hexagonal diamond Si (P63/mmc)
functional: HSE06
calculated E<sub>g</sub> (direct): 1.743 eV
observed: Si (Fd-3m): smallest direct gap 3.4 eV (298 K, at Γ)

ordered AlP<sub>0.5</sub>As<sub>0.5</sub> (P3m1)
functional: PBEsol
calculated E<sub>g</sub> (direct): 1.870 eV

SrPbTi2O6 (P4/mmm)
functional: HSE03
calculated E<sub>g</sub> (direct): 3.181 eV

ordered Ga<sub>0.5</sub>Al<sub>0.5</sub>N (P3m1), -0.5% biaxial strain in the (0001) plane
functional: HSE06
calculated E<sub>g</sub> (direct): 4.162 eV

titanium dioxide (Fd-3m)
functional: HSE06
calculated E<sub>g</sub> (direct): 4.965 eV
observed: TiO2 (anatase, I41/amd): smallest direct gap 3.5 eV

Al2GaP2As (P3m1)
functional: GW (G0W0@LDA)
calculated E<sub>g</sub> (direct): 2.115 eV

ordered In<sub>0.5</sub>Al<sub>0.5</sub>N (P-6m2)
functional: PBEsol
calculated E<sub>g</sub> (direct): 1.305 eV
observed: In0.5Al0.5N (alloy, wurtzite, P63mc): optical gap 2.56 eV (film, sputtered on sapphire, degenerate n-type 10^20-10^21 cm-3, Burstein-Moss shifted)

ilmenite-type ZnSnO3 (R-3)
functional: HSE06
calculated E<sub>g</sub> (direct): 3.057 eV
observed: band gap 3.7 eV (powder, optical absorption)

indium monoselenide, nanosheet
functional: optB88-vdW
calculated E<sub>g</sub> (direct): 1.494 eV

cadmium selenide (P6<sub>3</sub>/mmc)
functional: PBE
remark: doubtful: the gap is so narrow that the bands may be crossed or inverted
calculated E<sub>g</sub> (direct): 0.046 eV
observed: CdSe (P63mc): band gap 1.7 eV (300 K)

hafnium silicate (P2<sub>1</sub>)
functional: HSE06@PBE
calculated E<sub>g</sub> (direct): 6.336 eV

stannite-type CuZn<sub>2</sub>GaS<sub>4</sub>
functional: HSE06+D3(BJ)
calculated E<sub>g</sub> (direct): 2.674 eV

LaBiGa<sub>2</sub>O<sub>6</sub> (lanthanum bismuth gallium oxide) (P4/mmm)
functional: PBE
calculated E<sub>g</sub> (direct): 2.719 eV

RbSr<sub>2</sub>AsI<sub>2</sub> (P-6m2)
functional: GW (G0W0@PBE)
calculated E<sub>g</sub> (direct): 1.588 eV

YSc<sub>2</sub>InN<sub>4</sub> (yttrium scandium indium nitride) (Pmm2), +1% biaxial strain in the (001) plane
functional: PBEsol
calculated E<sub>g</sub> (direct): 0.673 eV

ordered Cd<sub>0.5</sub>Hg<sub>0.5</sub>Se (P3m1), +0.5% biaxial strain in the (0001) plane
functional: HSE06
calculated E<sub>g</sub> (direct): 0.577 eV

KLaHf<sub>2</sub>O<sub>6</sub> (potassium lanthanum hafnium oxide) (P4/mmm), at 6 GPa
functional: HSE06@PBE
calculated E<sub>g</sub> (direct): 5.484 eV

GaBAs<sub>2</sub> (R3m), +1.5% biaxial strain in the (0001) plane
functional: PBEsol
calculated E<sub>g</sub> (direct): 0.180 eV

ordered In<sub>0.5</sub>Ga<sub>0.5</sub>S (P6<sub>3</sub>mc)
functional: HSE06@PBE
calculated E<sub>g</sub> (direct): 1.765 eV

cubic boron phosphide, +3% biaxial strain in the (001) plane
functional: B3LYP
calculated E<sub>g</sub> (direct): 4.396 eV
observed: BP (F-43m): smallest direct gap 4.25 eV (film, photo- and electroreflectance)

ordered WS<sub>0.5</sub>Se<sub>1.5</sub> (P3m1), +1.5% uniaxial strain along [1-100]
functional: r2SCAN+D3(BJ)
calculated E<sub>g</sub> (direct): 1.250 eV

wurtzite aluminum arsenide, on the lattice of GaAs
functional: PBE
calculated E<sub>g</sub> (direct): 1.829 eV
observed: unstrained AlAs (phase not stated): smallest direct gap 3.1 eV (2 K)

ordered Na<sub>0.5</sub>Li<sub>0.5</sub>O (P3m1)
functional: HSEsol
calculated E<sub>g</sub> (direct): 3.950 eV

matlockite-type BaFCl
functional: PBE
calculated E<sub>g</sub> (direct): 5.442 eV

TaVO5 (I4mm)
functional: PBE
remark: doubtful: the gap is so narrow that the bands may be crossed or inverted
calculated E<sub>g</sub> (direct): 0.097 eV

Ta2O5 (Cm)
functional: HSE06@PBE
calculated E<sub>g</sub> (direct): 4.991 eV
observed: Ta2O5 (Amm2): band gap 4.0 eV (powder, diffuse reflectance)

diamond (carbon), +1.8% shear strain between [110] and [001]
functional: PBEsol0
calculated E<sub>g</sub> (direct): 7.405 eV
observed: unstrained C (Fd-3m): smallest direct gap 7.3 eV (ultraviolet reflectance with Kramers-Kronig analysis)

AuLi<sub>7</sub>O<sub>4</sub> (gold lithium oxide) (R-3m)
functional: PBE0@PBE
calculated E<sub>g</sub> (direct): 4.979 eV

As<sub>2</sub>Sb<sub>2</sub>SeTe<sub>5</sub> (Pm), -1% biaxial strain in the (001) plane
functional: HSE06@PBE
remark: doubtful: the k-points may have missed a band edge, or a crossing of bands
calculated E<sub>g</sub> (direct): 0.410 eV

Li<sub>2</sub>TaNbO<sub>6</sub> (lithium tantalum niobium oxide) (R3), +2.4% biaxial strain in the (0001) plane, other dimensions held
functional: PBE0@PBE
calculated E<sub>g</sub> (direct): 6.702 eV

intermetallic Li<sub>2</sub>NaBi (Fm-3m)
functional: PBEsol
calculated E<sub>g</sub> (direct): 0.470 eV

Mg<sub>3</sub>Zn<sub>3</sub>SSe<sub>5</sub> (Cm), +0.75% biaxial strain in the (001) plane
functional: HSE06@PBE
calculated E<sub>g</sub> (direct): 2.633 eV